DFT results

When rhombohedral Ag2TlPBr6 in R-3, #148 is calculated with DD-RSH-CAM, the calculated bandgap energy is 3.2 eV.

We ran HSE06+D3(BJ) on monoclinic ZrPtS3Se in Cm, #8 and found that its calculated bandgap energy is 0.5 eV.

When trigonal Sb2S3 in P-3m1, #164 is calculated with rev-vdW-DF2, the calculated bandgap energy is 0.4 eV. When Sb2S3 (antimonite, Pnma) is measured, the band gap is 1.7 eV.

We ran DFT (LDA) on trigonal KSrTlCl6 in P312, #149 and found that its calculated bandgap energy is 2.4 eV.

We ran DFT-HSE06 on Sr2ZnO2Br2 in C2/m and found that its calculated bandgap energy is 5.0 eV.

We ran MS1 on chalcopyrite ZnSnAs2 (remark: doubtful: the gap is so narrow that the bands may be crossed or inverted) and found that its calculated bandgap energy is 0.1 eV. Experiment gives it a band gap of 0.7 eV (polycrystal, thermal gap from Arrhenius slope of high-temperature conductivity).

We ran DFT-HSE06 on Zr3RuPt2 in P4/mmm and found that its calculated bandgap energy is 0.0 eV.

We ran HSE12s on tetragonal Na2MgZnAs2 in P-4m2, #115 and found that its calculated bandgap energy is 1.1 eV.

When orthorhombic Ti2NbMoN2 in Imm2, #44 (using the Ti2VMoN2 cell parameters) is calculated with HISS, the calculated bandgap energy is 0.0 eV.

When rhombohedral CoGa in R-3m, #166 is calculated with DFT-PBEsol, the calculated bandgap energy is 0.0 eV.

We ran DFT-HSE06 on tetragonal K2LiScI2Br4 in I4/m, #87 (-1.5% (110) biaxial strain) and found that its calculated bandgap energy is 4.1 eV.

When trigonal Ce2O2Te in P-3m1, #164 is calculated with DFT-HSE06 (remark: doubtful), the calculated bandgap energy is 1.8 eV. Experimentally, Ce2O2Te (I4/mmm) has a band gap of 2.1 eV (powder, diffuse reflectance).

We ran DFT-PBEsol on trigonal CaBiAsO6 in P312, #149 (-1% (11-20) biaxial strain) and found that its calculated bandgap energy is 1.7 eV.

When tetragonal BeAg2PbO4 in I-4, #82 is calculated with v2-sregTM, the calculated bandgap energy is 0.0 eV.

We ran HSEsol on orthorhombic WGe5C6 in C222, #21 (pressure: 6 GPa) and found that its calculated bandgap energy is 0.0 eV.

We ran PBEsol+D3(BJ) on monoclinic Mg2CdZnS4 in Cm, #8 and found that its calculated bandgap energy is 2.2 eV.